Simulation summary

With PBEsol, we obtain for cubic cesium hexafluoroaluminate (space group Fm-3m) (ε_[110] = -1%, uniaxial) a V/N of 20 A^3/atom. Experiment gives unstrained Cs3AlF6 (Fm-3m) a volume of 20.26 Å³/atom (diffraction).
With r²SCAN, we obtain for K6Na8Mn2O9 (space group P-3) a largest on-site spin moment of 4.390 μB.
With PET-OMAD-S (machine-learned potential), we obtain for YCr₆Ge₆ (space group P6/mmm) (ε_[0001] = +1%, uniaxial) a V/N of 14 A^3/atom.
Calculations on CdZnS₂ (space group P3m1) with HSE06@PBE yield a calculated Eg of 2.3 eV.
Calculations on In₃AlO₆ (space group Cm) with PBEsol yield a V/N of 12 A^3/atom.
Calculations on SnGeN2 (space group I-42d) with PET-OMat-S (machine-learned potential) yield a V/N of 15 A^3/atom.
With GLLB-SC, we obtain for MgZnO2 (space group Pm) (+0.75% shear strain between [001] and [010]) (remark: doubtful) a mh* (harmonic average over directions) of 0.981 m_e.
Calculations on NbTi₃Si₄ (space group Pm) with PBEsol yield a V/N of 15 A^3/atom.